Simulation summary

| compound | space group | system | observed | functional | remark | result |
|---|---|---|---|---|---|---|
| CaScSe2 | R-3m | (10-10) surface, 4.5 Å film | - | PBEsol | - | work function 3.06 eV |
| orthorhombic ScIrGa | Pnma | - | - | PBEsol | - | density of states within about 0.4 eV of the Fermi level 0.527 states/eV per atom |
| orthorhombic Sc7Sn2Te2 | Imm2 | - | - | PET-OMat-S (machine-learned potential) | - | bulk modulus 67 GPa |
| orthorhombic thallium manganese trichloride(001) slab | Pnma | 21.7 Å film | - | HSE06 | - | calculated band gap 3.63 eV |
| tetragonal PtNi3(100) slab | I4/mmm | 7.2 Å film | - | HSE06 | doubtful: the cells may be in different spin or electronic states, so their differences needn't come from the stated change | net moment 0.81 μB/atom |
| monoclinic Nb6Mo | C2/m | - | - | r²SCAN+SOC | - | density of states within about 0.2 eV of the Fermi level 1.201 states/eV per atom |
| YB | Cmcm | (100) surface, 7.0 Å film | - | PBEsol | - | work function 3.78 eV |
| tetragonal Ag2Cu3(101) slab | I4/mmm | 8.2 Å film | - | PBEsol | - | density of states within about 0.2 eV of the Fermi level 0.349 states/eV per atom |
| tetragonal VPd9Sn2 | P4/mmm | In_Sn, 1 in 4 | - | AM05 | - | density of states within about 0.4 eV of the Fermi level 0.596 states/eV per atom; spin polarisation near the Fermi level 33.59 %; largest spin moment on one atom 0.829 μB |
| rhombohedral ZrNb3C4 | R-3m | Zr_Nb⁰ (site 1 of 2), 32-atom cell, from the pure elements | - | r2SCAN | - | defect formation energy -0.68 eV |
| tetragonal AgCuAl2Te4 | I-42m | - | - | r2SCAN | - | lattice constant a 6.092 Å; lattice constant c 12.47 Å; density 5.279 g/cm³; mean distance to the nearest neighbour 2.618 Å; mean distance from Al to its 4 nearest neighbours 2.656 Å |
| tetragonal MgCdZnO3 | P-4m2 | Vac_O⁰ (next to 2 Cd and 2 Zn), 48-atom cell | - | r2SCAN | - | mean outward shift of the defect site's first shell of neighbours -0.194 Å; largest shift of a host atom 0.325 Å |
| orthorhombic WSSe | Pnma | - | WSSe (alloy, P63/mmc): optical gap = 1.77 eV (1 layer, micro-photoluminescence peak) | HSE06+D3(BJ) | - | calculated smallest direct gap 1.911 eV; hole mass (harmonic mean over directions) 0.696 m_e |
| Sr2ScO3F | P4/nmm | (100) surface, 6.0 Å film | - | r²SCAN+D3(BJ)-ATM | - | ionization energy 4.10 eV |
| tetragonal HfPd5Zn | P4/mmm | Pd_i⁰, 28-atom cell, from the pure elements | - | r²SCAN+SOC | doubtful: it includes the strain energy of another functional's geometry | defect formation energy 0.00 eV |
| tetragonal TiIr2Ga(100) slab | I4/mmm | 4.1 Å film | - | optPBE-vdW | - | calculated band gap 0.00 eV |